{"formula": "ScGaAl2O6", "sg": "R3", "case": "+3% biaxial strain in the (0001) plane", "xc": "PBEsol", "cell volume per atom [Å³ per atom]": 10.0}
{"formula": "beta-Hg2MoO4", "sg": "P21/c", "case": "+2.4% uniaxial strain along [001]", "xc": "rev-vdW-DF2", "cell volume per atom [Å³ per atom]": 18.2}
{"formula": "Ta4GeC3", "sg": "P-43m", "xc": "MACE-MPA-0 (machine-learned potential)", "cell volume per atom [Å³ per atom]": 16.3}
{"formula": "MoTaTiW", "sg": "Pmmn", "case": "+3% uniaxial strain along [100]", "xc": "r2SCAN", "cell volume per atom [Å³ per atom]": 16.5}
{"formula": "NiSiTi", "sg": "F-43m", "xc": "PBEsol", "cell volume per atom [Å³ per atom]": 14.0, "lab value": "NiSiTi (Pnma): volume 13.19 Å³/atom (diffraction)"}
{"formula": "wurtzite ZnS", "sg": "P63mc", "case": "-1.2% biaxial strain in the (11-20) plane", "xc": "Stillinger-Weber (force field)", "cell volume per atom [Å³ per atom]": 19.6, "lab value": "unstrained ZnS (P63mc): volume 19.81 Å³/atom (diffraction)"}
{"formula": "MnP-type PW", "xc": "PBE", "cell volume per atom [Å³ per atom]": 14.6, "lab value": "volume 14.39 Å³/atom (diffraction)"}
{"formula": "Si2TiZr", "sg": "P21/m", "xc": "PET-OMat-S (machine-learned potential)", "cell volume per atom [Å³ per atom]": 16.4}
{"formula": "δ′-NTi2", "case": "-1.5% biaxial strain in the (001) plane", "xc": "PBEsol", "cell volume per atom [Å³ per atom]": 12.1, "lab value": "unstrained NTi2 (I41/amd): volume 12.58 Å³/atom (diffraction)"}
{"formula": "CaMg2Bi2", "sg": "P-3m1", "case": "-1.5% uniaxial strain along [0001]", "xc": "PET-MAD-S 1.6 (machine-learned potential)", "cell volume per atom [Å³ per atom]": 30.1, "lab value": "unstrained CaMg2Bi2 (P-3m1): volume 29.57 Å³/atom (173 K, diffraction)"}
{"formula": "Cd2SeTe", "sg": "R-3m", "xc": "PBE", "cell volume per atom [Å³ per atom]": 26.0}
{"formula": "Ca3SSe2", "sg": "P-6m2", "xc": "PET-OMat-S+D3(BJ) (machine-learned potential)", "cell volume per atom [Å³ per atom]": 24.6}
{"formula": "BLiS2", "sg": "R3m", "xc": "r2SCAN", "cell volume per atom [Å³ per atom]": 15.2}
{"formula": "BaCoOS", "sg": "Cmcm", "xc": "PBE", "cell volume per atom [Å³ per atom]": 19.3}
{"formula": "monoclinic HfO2", "sg": "P21/c", "xc": "PBEsol", "cell volume per atom [Å³ per atom]": 11.3, "lab value": "volume 11.53 Å³/atom (diffraction)"}
{"formula": "AuMn4Zn3", "sg": "P4/mmm", "xc": "MACE-MPA-0 (machine-learned potential)", "cell volume per atom [Å³ per atom]": 14.6}